Q: What does MACE-MPA-0 (machine-learned potential) give for Ta2Ti3C2N3 (P-6m2)?
A: The frequency of the lowest Γ-point optical mode (negative values denote imaginary frequencies) is 39.27 cm^-1.

Task: estimate the DFT (PBEsol) result for TiTaNb2 (F-43m).
Answer: mean density of states in a window of roughly ±0.2 eV centred on EF 1.762 states/eV per atom, average Fermi velocity 4.182 10⁵ m/s, shear modulus (VRH average) 34.51 GPa, Young's modulus (Voigt–Reuss–Hill average) 96.96 GPa, elastic stiffness c11 225.5 GPa and elastic stiffness c12 142.4 GPa

Task: estimate the DFT (PBEsol) result for RbLi2PBr6 (R-3).
Answer: CBM effective mass 0.77 m_e

Task: estimate the hybrid DFT (HSE06) result for Na2CuSnCl6 (R3).
Answer: frequency of the lowest Γ-point optical mode (negative values denote imaginary frequencies) 68.90 cm^-1

Q: What does DD-RSH-CAM give for MgCdZn3Se5 (R3m)?
A: The computed direct band gap is 2.622 eV.

Task: estimate the DFT (r2SCAN) result for Ga2NSb (Pmc2_1) (P = 6 GPa).
Answer: average volume per atom 17.6 Å³/atom

Task: estimate the PET-OMat-S (machine-learned potential) result for Co2LiSn (Fm-3m).
Answer: polycrystalline P-wave velocity 5.106 km s⁻¹, speed of sound (shear waves, polycrystal) 2.778 km s⁻¹ and Debye temperature from elastic constants 390.9 K

Task: estimate the hybrid DFT (HSE06) result for AlSn3Cu2 (Fmm2) ([010] axis strained uniaxially by -3.6%) (remark: doubtful: this method may have relaxed the cell to another structure than the given one).
Answer: mean density of states in a window of roughly ±0.2 eV centred on EF 0.264 states/eV per atom and uniaxial tensile stress (negative in compression) -2.547 GPa

Task: estimate the DFT-LDA result for Ca6InGaO2 (Fm-3m).
Answer: average volume per atom 21.0 Å³/atom

Q: What does LAK give for Ga2SbS4 (I4/m) (remark: doubtful: a missing or small moment may come from starting with too little spin, or none)?
A: The mean density of states in a window of roughly ±0.2 eV centred on EF is 0.662 states/eV per atom.

Task: estimate the DFT (PBEsol) result for Li4AuNI2 (Immm).
Answer: shear modulus (VRH average) 15.54 GPa, Young's modulus (Voigt–Reuss–Hill average) 40.09 GPa, polycrystalline Poisson's ratio ν (Hill average) 0.290, polycrystalline P-wave velocity 3.252 km s⁻¹ and speed of sound (shear waves, polycrystal) 1.768 km s⁻¹

Task: estimate the PET-OMat-S (machine-learned potential) result for hexagonal K3Sb.
Answer: average volume per atom 44.2 Å³/atom
Experimentally, it has a volume of 42.02 Å³/atom (diffraction).

Q: What does DFT (PBEsol) give for La2CoNiO6 (R-3) ([11-20]–[1-100] shear strain: +2.4%)?
A: The net spin moment is 0.21 μB per atom.

Task: estimate the DFT (r2SCAN) result for MgCu4Tl (F-43m).
Answer: ΔEf 0.01 eV per atom

Q: What does PET-OMAD-S (machine-learned potential) give for YWO4 (Cmmm)?
A: The shear modulus (VRH average) is 63.60 GPa, the Young's modulus (Voigt–Reuss–Hill average) is 171.3 GPa, the polycrystalline Poisson's ratio ν (Hill average) is 0.347, the polycrystalline P-wave velocity is 6.115 km s⁻¹, the speed of sound (shear waves, polycrystal) is 2.962 km s⁻¹ and the Debye temperature from elastic constants is 423.0 K.

Task: estimate the DFT (PBEsol) result for AgCuIn2Se4 (I-4) (at 4 GPa).
Answer: frequency of the lowest Γ-point optical mode (negative values denote imaginary frequencies) 25.88 cm^-1